DFT results

LDA run on cubic SrSnO3 [Pm-3m] (remark: doubtful: it includes the strain energy of another functional's geometry) finished: E_f = -2.5 eV per atom
PBE run on FeO3Tl [R-3c], FM finished: density of states within about 0.2 eV of the Fermi energy = 0.489 states/eV per atom, spin polarization around the Fermi energy = -49.77 %, maximum local spin moment = 2.811 μ_B
r²SCAN run on Hf2NbO6 [P-3m1], -1.5% biaxial strain in the (0001) plane finished: lattice strain Δd/d0 of the (0001) planes = 1.960 %
r²SCAN run on TlI-type SSn (remark: doubtful: it includes the strain energy of another functional's geometry) finished: E_f = -0.5 eV per atom [expt.: SSn (Pnma): formation enthalpy -100 kJ/mol (298 K)]
PBEsol run on AlCoCuRh [F-43m] finished: E_f = -0.3 eV per atom
PET-MAD-S 1.6+D3(BJ) (machine-learned potential) run on TiO2 [P3121], -0.5% uniaxial strain along [11-20] finished: energy difference ΔE with respect to the unstrained lattice = 0.076 meV/atom, uniaxial stress (+ tensile, − compressive) = -0.235 GPa
GW (G0W0@PBE) run on sphalerite (SZn) finished: calculated Eg = 3.4 eV [expt.: band gap 3.8 eV (cubic, single crystal)]
PBE run on HfNbO6Sr2 [I4/m] finished: density of states within about 0.2 eV of the Fermi energy = 0.258 states/eV per atom
PBE0@PBE run on GaTe, atomically thin sheet, under an in-plane biaxial strain of +0.5% finished: ionization potential (IP) = 5.7 eV
rev-vdW-DF2 run on GeSeSnTe [Pmn21], under biaxial strain of +3% in the (010) plane finished: effective mass of electrons = 0.29 m₀
PBE run on omeiite (As2Os) finished: density ρ = 10.82 g cm⁻³, mean distance to the closest neighbouring atom = 2.468 angstrom, cell length a = 5.472 angstrom, b-axis length = 6.251 angstrom, unit-cell parameter c = 3.050 angstrom, average Os-site bond length (6 nearest neighbors) = 2.493 angstrom [expt.: density 11.191 g/cm³ (loellingite), a = 5.406, b = 6.175, c = 2.994 Å (298 K, diffraction, on the paper's own axes)]
PBE run on In4N3As [Amm2], +1% biaxial strain in the (010) plane finished: maximum first-shell bond length around arsenic = 2.539 angstrom, lattice strain Δd/d0 of the (010) planes = -0.792 %